DFT results

DFT (PBEsol) run on TlRhVLi (space group F-43m), lattice fixed to that of LiTaRhTl finished: average nearest-neighbor distance = 2.735 Å, avg. NN distance at the V site (8 neighbors) = 2.735 Å
DFT (PBEsol) run on Co3RuY2 (space group R-3m) finished: crystallographic density Dx = 8.316 g/cm³, average nearest-neighbor distance = 2.668 Å, a = 5.046 Å, c = 12.38 Å, avg. NN distance at the Ru site (6 neighbors) = 2.526 Å
sX-LDA run on C22H10Cl4N2 (space group P-1), at 3 GPa finished: calculated lowest direct bandgap = 1.633 eV
r2SCAN meta-GGA run on tungsten carbide (space group I4_1/amd) finished: average volume per atom = 11.5 Å³/atom; vs lab value: WC (P-6m2): volume 10.38 Å³/atom (diffraction)
DFT (PBEsol) run on SrHfO3 (space group Cmcm), +2% uniaxial strain along [100], other dimensions held finished: calculated lowest direct bandgap = 3.493 eV; vs lab value: SrHfO3 (Pnma): band gap 6.1 eV (film, spectroscopic ellipsometry)
EAM (force field) run on Ni4Pd3Fe (space group I4/mmm) finished: elastic stiffness c44 = 79.36 GPa, VRH Poisson's ratio = 0.354, longitudinal wave speed cL in a polycrystal = 4.628 km s⁻¹, isotropic aggregate VS = 2.198 km s⁻¹, ΘD (elastic) = 315.6 K
WC run on NiFeZr6 (space group I4/mmm) finished: net magnetization = 0.06 μ_B/atom
r2SCAN50 run on Bi2Cu3KRb2 (space group R-3m) finished: calculated band gap Eg = 3.60 eV
PET-OMat-S (machine-learned potential) run on RhNb (space group P4/mmm) finished: Hill-averaged shear modulus GH = 68.22 GPa, polycrystalline Young's modulus (Hill) = 184.6 GPa, elastic stiffness c11 = 328.3 GPa, elastic stiffness c12 = 114.5 GPa, elastic stiffness c13 = 169.7 GPa, elastic stiffness c33 = 321.4 GPa
TM run on In4N2AsSb (space group Pmm2) finished: enthalpy of formation = 0.20 eV/atom
PBEsol+SOC run on PuPd3C (space group Pm-3m) finished: N(E) within ~0.2 eV of EF = 2.090 states/eV per atom, maximum spin magnetic moment on a single atom = 4.685 μ_B, magnitude of the largest atomic orbital magnetic moment = 3.155 μ_B
GW (G0W0 from r2SCAN) run on PtSe5SF2 (space group P1), lattice fixed to that of NiSe5SF2 finished: calculated band gap Eg = 2.10 eV